DFT results

Within r²SCAN, Nd₆GeV₅O₂₄ in Imm2, No. 44 is found to have an atomic volume of 14.6 Å³ per atom.
In experiments on VTe (P63/mmc), the volume is 20.61 Å³/atom (diffraction). Within r2SCAN+rVV10, VTe (vanadium monotelluride) in P4/nmm, No. 129 is found to have an atomic volume of 25.4 Å³ per atom.
Within r2SCAN+rVV10, Co₂GaSb in P2₁, No. 4 is found to have an atomic volume of 13.8 Å³ per atom.
Experiment gives LiFe6Ge6 (P6/mmm) a volume of 13.64 Å³/atom (diffraction). Within r²SCAN, LiFe₆Ge₆ in Immm, No. 71 is found to have an atomic volume of 13.6 Å³ per atom.
Within r2SCAN+rVV10, Cd4SiS4Cl4 in F-43m is found to have an atomic volume of 22.2 Å³ per atom.
When MgGeO3 (C2/c) is measured, the volume is 10.88 Å³/atom (293 K, diffraction). MgGeO₃ (magnesium metagermanate) in C2/m, No. 12 was studied in r²SCAN, where its atomic volume equals 10.8 Å³ per atom.
Within r2SCANh, Sr₁₆Ti₆IrTaO₃₂ in P4/mmm, No. 123 is found to have an atomic volume of 13.7 Å³ per atom.
Ga₂GeTe₂ in P3m1, No. 156 was studied in r2SCAN+rVV10, where its atomic volume equals 28.8 Å³ per atom.
AsTe₂ in C2/m, No. 12 was studied in r2SCAN+D4, where its atomic volume equals 29.7 Å³ per atom.
Within r²SCAN, MgIr₂Ge in Fm3̄m, No. 225 is found to have an atomic volume of 14.1 Å³ per atom.
BeZn₁₅ in P6̄m2, No. 187 was studied in r2SCAN+rVV10, where its atomic volume equals 13.6 Å³ per atom.
Si₄B₆O₁₇ in C2, No. 5 was studied in r2SCAN+rVV10, where its atomic volume equals 19.6 Å³ per atom.
Within r2SCAN+rVV10, Li3GaGeSe5 in Cc is found to have an atomic volume of 23.3 Å³ per atom.
KZr₂O₂N in P6₃mc, No. 186 was studied in r²SCAN, where its atomic volume equals 13.5 Å³ per atom.
Mg2Ti3Pd23 in R-3m was studied in r²SCAN, where its atomic volume equals 14.9 Å³ per atom.
Within r²SCAN, LiCd₂AlSiP₄ in C2, No. 5 is found to have an atomic volume of 20.2 Å³ per atom.
Tm₅GaTe₄ in C2/m, No. 12 was studied in r²SCAN, where its atomic volume equals 27.5 Å³ per atom.
When K2SO4 (Pnma) is measured, the volume is 15.17 Å³/atom (50 K, diffraction). K₂SO₄ (sulfate of potash) in Pnma, No. 62 was studied in PBEsol, where its atomic volume equals 15.4 Å³ per atom.
In the lab, NaSnN (P63mc) shows a volume of 17.44 Å³/atom (220 K, diffraction). NaSnN in P6₃mc, No. 186 was studied in r2SCAN+rVV10, where its atomic volume equals 17.4 Å³ per atom.
LiC2 in P6/mmm was studied in r²SCAN, where its atomic volume equals 6.7 Å³ per atom.
Within r²SCAN, Ni2RhAu2Zn3Ga in I4mm is found to have an atomic volume of 13.6 Å³ per atom.
Within r²SCAN, Y4RhSe3 in Cmcm is found to have an atomic volume of 24.9 Å³ per atom.
Within HSE06, Na2Li2Cu6Mg2As4S13 in I222 is found to have an atomic volume of 21.4 Å³ per atom.
In₁₄NbTe₁₄ in P1̄, No. 2 was studied in r2SCAN+rVV10, where its atomic volume equals 34.2 Å³ per atom.